First-principles data

Formula, Space group, Case, Method, Result, expt.
wurtzite boron nitride, -, at a pressure of 2.5 GPa, r²SCAN, average electron effective mass 0.40 mₑ, -
wurtzite germanium carbide, #186, at a pressure of 1.5 GPa, GW (G₀W₀@PBEsol), calculated smallest direct gap 3.912 eV, -
Cd3HgS4, #215, -, DFT-LDA, enthalpy of mixing ΔH_mix from the F-43m end members HgS and CdS 2.532 meV atom⁻¹, -
fcc calcium, #225, at a pressure of 1 GPa, r²SCAN, electronic DOS in a window of about ±0.2 eV centered on the Fermi energy 1.149 states/eV per atom; mean carrier speed at the Fermi energy 4.232 10⁵ m/s; intraband plasma frequency ωp (isotropic average) 4.519 eV; ρ × λ (directional average) 12.60 10⁻¹⁶ Ω m², -
HfTi2C3, P-3m1, -, PET-OMat-S (machine-learned potential), GH 162.1 GPa; Young's modulus (Voigt–Reuss–Hill average) 397.9 GPa; elastic tensor component C11 457.2 GPa; elastic tensor component C12 138.7 GPa; elastic tensor component C13 139.0 GPa; elastic tensor component C33 442.7 GPa, -
CdHgS2, #156, at a pressure of 6 GPa, GGA-PBEsol, V/N 23.2 Å^3/atom, -
LaIr3B2, P6/mmm, -, GGA-PBEsol, electronic DOS in a window of about ±0.2 eV centered on the Fermi energy 0.387 states/eV per atom; ωp (basal plane) 3.486 eV; ρ × λ (directional average) 16.49 10⁻¹⁶ Ω m²; basal-plane ρλ 22.47 10⁻¹⁶ Ω m²; ρ0λ along c 10.76 10⁻¹⁶ Ω m², -
SrB6, Pm-3m, -, GGA-PBE, formation enthalpy -0.45 eV/atom, formation enthalpy = -50.4 kcal/mol (298 K)
CoRhAl3, #156, -, GGA-PBEsol, V/N 14.3 Å^3/atom, -
ceria (cerium dioxide), -, "(001) biaxial strain, ε = +1.5%", WC, V/N 13.5 Å^3/atom, "unstrained CeO2 (Fm-3m): volume = 13.19 Å³/atom (295 K, diffraction)"
RuCu2Al3, #123, -, GGA-PBEsol, electronic DOS in a window of about ±0.2 eV centered on the Fermi energy 0.200 states/eV per atom; GH 85.53 GPa; Young's modulus (Voigt–Reuss–Hill average) 216.8 GPa; elastic tensor component C11 244.7 GPa; elastic tensor component C12 123.7 GPa; elastic tensor component C13 109.3 GPa, -
ScAlN2, P3m1, -, GGA-PBE, bulk modulus B 156 GPa, -
half-Heusler ScNiSb, -, "+2.25% biaxial strain parallel to (001), zero out-of-plane strain", PET-OMAD-S+D3(BJ) (machine-learned potential), E_strain 14.71 meV atom⁻¹; mean in-plane stress (negative in compression) 5.649 GPa, -
Sr4S3O, #221, -, GGA-PBE, calculated Eg 2.12 eV, -
VCr3, Fm-3m, -, GGA-PBEsol, bulk modulus B 262 GPa, -
lead(II) sulfide, #194, -, PET-OMat-S (machine-learned potential), E − E_rocksalt 54.29 meV atom⁻¹, -